orthorhombic Ta6NbWC4N4 (Fmm2, #42) by DFT (r2SCAN) -> volume 11.0 Å^3/atom
tetragonal TiV2N (P4/nmm, #129) by GFN1-xTB (tight binding) -> volume 10.8 Å^3/atom
HfTi3S2Se4Te2 (Cm) by rev-vdW-DF2 -> volume 23.3 Å^3/atom
La2Fe2CoPtB4 (C222) by SevenNet-l3i5 (machine-learned potential) -> volume 14.6 Å^3/atom
tetragonal Zr5VRu4 (P4/mmm, #123) by DFT (r2SCAN) (remark: not the ground state; doubtful) -> volume 17.5 Å^3/atom
tetragonal Fe2PdNi (I4/mmm, #139) by EAM (force field) -> volume 12.5 Å^3/atom
monoclinic Hf4PdPtNi2Si4 (Pm, #6) by hybrid DFT (HSE06) -> volume 17.2 Å^3/atom
orthorhombic Li8O2BrCl3 (Amm2, #38) by PBEsol+D3 -> volume 13.2 Å^3/atom
L12 TaIr3 (Pm-3m, #221) by r²SCAN+SOC -> volume 14.8 Å^3/atom; vs experiment: volume = 14.67 Å³/atom (diffraction)
hexagonal Pd6Ge2As (P-62m, #189) by DFT (r2SCAN) -> volume 15.2 Å^3/atom
triclinic InGa2Al3Sb4P2 (P1, #1) by DFT (r2SCAN) -> volume 26.8 Å^3/atom
hexagonal Ti4Cu3 (P6/mmm, #191) by PET-OMAD-S (machine-learned potential) -> volume 14.0 Å^3/atom
rhombohedral Ti4CuAl3 (R3m, #160) by PET-OMAD-S (machine-learned potential) -> volume 15.6 Å^3/atom
rhombohedral K5CuBi2 (R-3m, #166) by hybrid DFT (HSE06) -> volume 38.3 Å^3/atom
Ge4S6SeTe (R3m) by PET-OMat-S (machine-learned potential) -> volume 21.6 Å^3/atom
tetragonal TiMoPd (P4/nmm, #129) by SevenNet-0 (machine-learned potential) -> volume 15.6 Å^3/atom